First-principles data

Compound  Symmetry  System  Theory  Remark  Result  experimental value
zinc-blende GaP  -  -  LAK  -  theoretical smallest valence-to-conduction band gap at the same k-point 2.586 eV  smallest direct gap = 2.78 eV (zincblende, 300 K)
AlIn₄SbAs₆  C222  -  PET-OMAD-S (machine-learned potential)  -  volume 28 Å³ per atom  -
NbTiO₄  Cmmm  -  GGA-PBE  -  a 6.683 Å; cell parameter along the b axis 6.822 Å; cell length c 2.987 Å; density 4.994 g/cm³; avg. NN distance rNN 2.005 Å; minimum first-shell distance around O 1.990 Å  -
InF₃  R-3c  -  GGA-PBEsol  -  volume 15 Å³ per atom  volume = 15.19 Å³/atom (diffraction)
GeO2  C2/m  on the lattice of TiO2  GGA-PBEsol  -  theoretical smallest valence-to-conduction band gap at the same k-point 0.830 eV  unstrained GeO2 (rutile, P42/mnm): band gap = 4.68 eV
AlGaNAs  P3m1  -2.4% biaxial strain parallel to (0001), zero out-of-plane strain  GGA-PBEsol  -  avg. NN distance rNN 2.037 Å; minimum first-shell distance around N 1.873 Å; maximum distance from N to its first-shell neighbors 2.077 Å  -
CdZnS2  P3m1  +2.4% biaxial strain in the (10-10) plane, other dimensions held  revPBE  -  conduction-band effective mass 0.14 m_e  -
InGaO3  I4/mcm  at 9 GPa  GGA-PBE  -  a 5.385 Å; cell length c 7.344 Å; density 7.253 g/cm³; avg. NN distance rNN 1.984 Å; minimum first-shell distance around O 1.836 Å; maximum distance from O to its first-shell neighbors 2.231 Å  -
Ta₂O₅  Cmmm  uniaxial [010] strain of +2.4%  GGA-PBEsol  -  energy difference ΔE with respect to the unstrained lattice 6.299 meV atom⁻¹; longitudinal stress in uniaxial tension (+) or compression (−) 6.127 GPa  -
Sn₂PF  Pmn2₁  -  rev-vdW-DF2  -  conduction-band effective mass 0.21 m_e  -
ScLi  P4mm  -  GGA-PBEsol  -  volume 21 Å³ per atom  -
GeTeSe4  Cmmm  at 6 GPa  GGA-PBE  -  theoretical band gap 0.0 eV  -
Mo2Se3Te  P3m1  -0.75% biaxial strain in the (0001) plane  GW (G0W0 from PBE)  doubtful  theoretical band gap 0.8 eV  Mo2Se3Te (alloy, P63/mmc): optical gap = 1.42 eV (1 layer, photoluminescence peak)
MgZn5O6  P3m1  -3% uniaxial strain along [1-100]  GGA-PBEsol  -  ⟨ε⊥⟩ 1.095 %  -
MoGeSi  I4mm  -  PET-OMAD-S (machine-learned potential)  -  volume 14 Å³ per atom  -
SnS₂  -  sheet, using the WS₂ cell parameters  rev-vdW-DF2  -  D(E) averaged from about 0.2 eV below to about 0.2 eV above EF 0.622 states/eV per atom  -